First-principles data

Nb2CSn MAX phase, neutral vacant Nb site (VNb), calculated in a cell of 32 atoms
functional: PBEsol
mean outward shift of the defect site's first shell of neighbours: -0.024 Å
largest shift of a host atom: 0.102 Å

rhombohedral MgZnO2 (#160), Mn replacing Zn (MnZn), substituted fraction x = 1/7
functional: HSE03
remark: doubtful
calculated widest gap near the Fermi level: 2.129 eV
experimental value: Mg0.5Zn0.5O (alloy): band gap = 4.5 eV (film)

monoclinic MoReS4 (#8)
functional: PBE+D3(BJ)
lattice constant a: 12.14 Å
lattice constant b: 3.115 Å
lattice constant c: 5.460 Å
density: 6.678 g/cm³
mean distance to the nearest neighbour: 2.385 Å
β of the conventional cell: 98.75 °

collapsed tetragonal CaFe2As2 (#139)
functional: PBEsol
density of states within about 0.2 eV of the Fermi level: 0.509 states/eV per atom

ZrSiO4 (I41/amd), (110) surface, 4.6 Å film
functional: PBEsol
electron affinity: 3.70 eV

monoclinic ZrTiO4 (#13)
functional: PBE
highest zone-centre vibration of the computed cell: 779.8 cm⁻¹

wurtzite GaP, (11-20)-oriented surface, 15.3 Å thick film
functional: PBEsol
mean distance to the nearest neighbour: 2.333 Å
distance between the film's outermost nuclei: 13.77 Å
shortest distance between two atoms: 2.292 Å

monoclinic CuMgS2 (#12), (100)-oriented surface, 13.3 Å thick film
functional: MACE-MPA-0 (machine-learned potential)
surface energy: 0.27 J/m2

RhCo (R-3m), (11-20) surface, 4.0 Å film
functional: PBE
net moment: 1.40 μB/atom

tetragonal AuTlSe2 (#119), (100)-oriented surface, 5.5 Å thick film
functional: PBEsol
remark: doubtful: the cells may differ in a second way, such as a distortion that only some of them made, so their differences needn't come from the stated change
surface energy: 0.20 J/m2

trigonal ScAlN2 (#156), (11-20)-oriented surface, 6.7 Å thick film
functional: LDA
electron affinity: 2.39 eV

orthorhombic HfTiSi2 (#26), (010)-oriented surface, 10.3 Å thick film
functional: PBE
work function: 3.93 eV

rhombohedral SiGe (#166), (11-20)-oriented surface, 7.9 Å thick hydrogen-passivated film
functional: PW91
calculated band gap: 1.14 eV
experimental value: Si0.5Ge0.5 (alloy, amorphous): optical gap = 1.43 eV (film, hydrogenated a-Si,Ge:H, about 50 at.% Ge, magnetron sputtered, Tauc plot)

orthorhombic TlInS2 (#23)
functional: vdW-DF
volume: 29.5 Å³/atom
experimental value: TlInS2 (P63/mmc): volume = 23.63 Å³/atom (diffraction)

tetragonal Ge3Si (#115), neutral vacant Ge site (VGe) (next to 2 Ge and 2 Si), calculated in a cell of 32 atoms
functional: r2SCAN
remark: doubtful
net spin moment of the cell: 0.365 μB
largest spin moment on one atom: 0.094 μB

trigonal TaMoS3Se (#156), P replacing S (PS) (site 1 of 3), substituted fraction x = 1/12
functional: PBE+D3(BJ)
density of states within about 0.4 eV of the Fermi level: 0.366 states/eV per atom

InGaAlP3 (P3m1), (11-20) surface, 8.0 Å film
functional: HSE06@PBE
electron affinity: 3.82 eV

tetragonal BeTa2 (#140), (101)-oriented surface, 9.4 Å thick film
functional: vdW-DF-C09
density of states within about 0.2 eV of the Fermi level: 0.792 states/eV per atom

zinc-blende InSb (#216), (110)-oriented surface, 14.1 Å thick film
functional: r2SCAN
remark: doubtful: it includes the strain energy of another functional's geometry
surface energy: 0.44 J/m2

orthorhombic TaWMoP3 (#38), (010)-oriented surface, 4.9 Å thick film
functional: r2SCAN
density of states within about 0.2 eV of the Fermi level: 0.527 states/eV per atom

monoclinic Ga2AlBN2P2 (#6)
functional: PBEsol
calculated band gap: 0.00 eV

HfTi2N3 (P-3m1)
functional: PBEsol
density of states within about 0.2 eV of the Fermi level: 0.350 states/eV per atom
shear modulus (Hill average): 186.6 GPa
Young's modulus (Hill average): 459.3 GPa
elastic constant C11: 515.8 GPa
elastic constant C12: 140.9 GPa
elastic constant C13: 189.4 GPa

cubic Fe (#225), (001)-oriented surface, 8.5 Å thick film
functional: r2SCAN
net moment: 2.77 μB/atom

rhombohedral K4ZnP2 (#166), (11-20)-oriented surface, 8.4 Å thick film
functional: r2SCAN
ionization energy: 2.82 eV

α-CsCl (#221), neutral vacant Cs site (VCs), calculated in a cell of 32 atoms
functional: PBEsol
remark: doubtful: the moment doesn't fit the electron count, so bands are partly filled on this k-mesh
net spin moment of the cell: 0.779 μB
largest spin moment on one atom: 0.056 μB

Se (P3121), As substituting for Se, 1 in 27
functional: LDA
calculated gap between filled and empty levels: 0.000 eV

cubic ZrTa3C4 (#221), neutral vacant C site (VC) (next to 6 Ta), 32 atoms per supercell, pure elements as reference
functional: PET-MAD-S 1.6 (machine-learned potential)
defect formation energy: 0.82 eV

tetragonal Hf3TiC2N2 (#99), (110)-oriented surface, 11.4 Å thick film
functional: vdW-DF-C09
work function: 3.03 eV

trigonal Ba2MnCoO6 (#164)
functional: WC
density of states within about 0.4 eV of the Fermi level: 0.388 states/eV per atom
spin polarisation near the Fermi level: 89.75 %
largest spin moment on one atom: 2.175 μB

rock-salt KF, (110)-oriented surface, 9.4 Å thick film
functional: PBEsol
mean distance to the nearest neighbour: 2.574 Å
distance between the film's outermost nuclei: 7.344 Å
shortest distance between two atoms: 2.551 Å

monoclinic BiS2 (#12)
functional: PBE
volume: 25.6 Å³/atom

monoclinic IrPt2PdSi4 (#6), Al replacing Si (AlSi) (site 3 of 4), substituted fraction x = 1/16
functional: PBEsol
lattice constant a: 5.477 Å
lattice constant b: 3.550 Å
lattice constant c: 6.007 Å
mean distance from the doped site to its 8 nearest neighbours: 2.615 Å
change in volume per atom: 0.238 %